When InGaSb2 (P3m1) is calculated with DFT (PBEsol) (remark: without LO-TO splitting), the highest phonon wavenumber at q = 0 (without LO–TO splitting) is 204 cm-1.

When scandium aluminum nitride (Sc2AlN3) (P-3m1) is calculated with AM05 (remark: without LO-TO splitting), the highest phonon wavenumber at q = 0 (without LO–TO splitting) is 702 cm-1.

We ran SevenNet-0 (machine-learned potential) on ordered Ga0.4Al0.6As (R3m) (remark: without LO-TO splitting) and found that its highest phonon wavenumber at q = 0 (without LO–TO splitting) is 308 cm-1.

We ran MACE-MPA-0 (machine-learned potential) on LiH (Fm-3m) (+3% uniaxial strain along [110]) (remark: without LO-TO splitting) and found that its highest phonon wavenumber at q = 0 (without LO–TO splitting) is 707 cm-1. In experiments on unstrained LiH (Fm-3m), the highest zone-centre phonon is 592.4 cm⁻¹.

We ran GFN1-xTB (tight binding) on a nanosheet of tungsten sulfide (WS2) (biaxially strained in plane by +0.75%) (remark: without LO-TO splitting) and found that its highest phonon wavenumber at q = 0 (without LO–TO splitting) is 445 cm-1.

We ran SevenNet-l3i5 (machine-learned potential) on calcium lead hafnium oxide (CaPbHf2O6) (P4/mmm) (remark: without LO-TO splitting) and found that its highest phonon wavenumber at q = 0 (without LO–TO splitting) is 768 cm-1.

When lanthanum iron gallium oxide (La2FeGaO6) (R-3) is calculated with CHGNet 0.3.0 (machine-learned potential) (remark: without LO-TO splitting), the highest phonon wavenumber at q = 0 (without LO–TO splitting) is 691 cm-1.

When cubic TiC (at 2.5 GPa) is calculated with AM05 (remark: without LO-TO splitting), the highest phonon wavenumber at q = 0 (without LO–TO splitting) is 553 cm-1.

When hcp Ta is calculated with PET-OMat-S (machine-learned potential) (remark: without LO-TO splitting), the highest phonon wavenumber at q = 0 (without LO–TO splitting) is 181 cm-1.

We ran DFT (PBEsol) on fluorite-type CoSi2 (Fm-3m) (+0.75% biaxial strain in the (001) plane) (remark: without LO-TO splitting) and found that its highest phonon wavenumber at q = 0 (without LO–TO splitting) is 349 cm-1.

When trigonal Te (+1.5% (10-10) biaxial strain, out-of-plane dimension fixed) is calculated with PBE+D3(BJ) (remark: without LO-TO splitting), the highest phonon wavenumber at q = 0 (without LO–TO splitting) is 126 cm-1. Experimentally, unstrained Te (P3221) has a highest zone-centre phonon of 141 cm⁻¹ (Raman at room temperature).

We ran DFT (PBEsol) on scandium oxide (Sc2O3) (R-3c) (-3% axial strain along [1-100] at fixed cross-section) (remark: without LO-TO splitting) and found that its highest phonon wavenumber at q = 0 (without LO–TO splitting) is 668 cm-1. Experiment gives unstrained Sc2O3 (Ia-3) a highest zone-centre phonon of 669 cm⁻¹ (powder, Raman).